Computed values

rock-salt AgBr (space group Fm-3m), at 8 GPa | GW (G₀W₀@PBE) | calculated electronic band gap: 1.71 eV; vs measured: AgBr (Fm-3m) at ambient pressure: band gap = 2.71 eV
rock-salt BaS (space group Fm-3m), +1% biaxial strain in the (001) plane | hybrid DFT (HSE06) | calculated electronic band gap: 3.08 eV; vs measured: unstrained BaS (Fm-3m): band gap = 4.0 eV
NaNCO (space group R3m, rhombohedral), ε$_{biax}$ = -1.5% in the (0001) plane | mBJ | calculated electronic band gap: 7.48 eV
Al$_{3}$AsSb$_{2}$ (space group P3m1, trigonal), [0001] axis strained by +3%, remaining dimensions unchanged | HSE06@PBE | calculated electronic band gap: 0.93 eV
HfSiC$_{2}$ (space group R3m, rhombohedral) | GW (G₀W₀@PBE) | calculated electronic band gap: 1.62 eV
rock-salt barium telluride (space group Fm-3m, cubic), ε$_{biax}$ = +2% in the (001) plane | GW (G₀W₀@PBEsol) | calculated electronic band gap: 2.48 eV
V (space group Im-3m), +1% biaxial strain in the (001) plane | DFT (PBEsol) | calculated electronic band gap: 0.00 eV; vs measured: unstrained V (Im-3m): band gap = 0 eV (a metal, no gap)
zinc gallium selenide (space group I-4, tetragonal), same cell size and shape as ZnIn$_{2}$Se$_{4}$ | DFT (LDA) | calculated electronic band gap: 1.00 eV; vs measured: unstrained ZnGa2Se4 (defect chalcopyrite, I-4): band gap = 2.2 eV (298 K, approximate)
half-Heusler TiPtGe (space group F-43m) | GW (G₀W₀@PBE) | calculated electronic band gap: 1.28 eV
rhombohedral aluminum carbide (space group R-3m, rhombohedral), ε$_{biax}$ = -2.4% in the (0001) plane | DFT (PBEsol) | calculated electronic band gap: 1.17 eV; vs measured: unstrained Al4C3 (R-3m): band gap = 2.3 eV (single crystal, optical absorption)
YP$_{6}$ (space group Pm-3m, cubic) | DFT (r2SCAN) | calculated electronic band gap: 0.00 eV
double perovskite cesium sodium yttrium chloride | DFT (LDA) | calculated electronic band gap: 5.00 eV
CdCN2 (space group R-3m) | GW (G₀W₀@PBEsol) | calculated electronic band gap: 3.68 eV
hexagonal-diamond germanium, 3 GPa | DFT (PBE) | calculated electronic band gap: 0.00 eV
InGaN$_{2}$ (space group R3m, rhombohedral) | HSE06@PBE | calculated electronic band gap: 1.19 eV; vs measured: In0.5Ga0.5N (alloy, wurtzite, P63mc): band gap = 1.75 eV (film, 295 K, optical absorption)
δ-TiH2 (space group Fm-3m), -1% biaxial strain in the (001) plane | AM05 | calculated electronic band gap: 0.00 eV; vs measured: unstrained TiH2 (Fm-3m): band gap = 0 eV (metallic, no gap)
HfWNbC$_{3}$ (space group P3m1, trigonal) | DFT (r2SCAN) | calculated electronic band gap: 0.00 eV
MgZnO$_{2}$ (space group P-4m2, tetragonal), ε$_{biax}$ = -0.8% in the (100) plane | PW91 | calculated electronic band gap: 1.98 eV; vs measured: Mg0.5Zn0.5O (alloy): band gap = 4.5 eV (film)
fluorite-type barium fluoride | DFT (PBEsol) | calculated electronic band gap: 6.72 eV; vs measured: band gap = 11.0 eV (cubic fluorite)
cubic BAs (space group F-43m), +3% biaxial strain in the (001) plane | PBE0@PBE | calculated electronic band gap: 1.82 eV; vs measured: unstrained BAs (zincblende, F-43m): band gap = 1.83 eV (single crystal, UV-Vis transmission)
BaAu5 (space group P6/mmm) | DFT (PBEsol) | calculated electronic band gap: 0.00 eV; vs measured: band gap = 0 eV (a metal, no gap)
Cu2O (space group Pn-3m), +1.5% biaxial strain in the (001) plane | hybrid DFT (HSE06) | calculated electronic band gap: 2.01 eV; vs measured: unstrained Cu2O (Pn-3m): band gap = 2.17 eV
Nb3Sb (space group Pm-3n), at 3 GPa | revPBE | calculated electronic band gap: 0.00 eV; vs measured: Nb3Sb (A15, Pm-3n) at ambient pressure: band gap = 0 eV (a metal, no gap)
TaMoN2 (space group P-6m2) | DFT (PBE) | calculated electronic band gap: 0.00 eV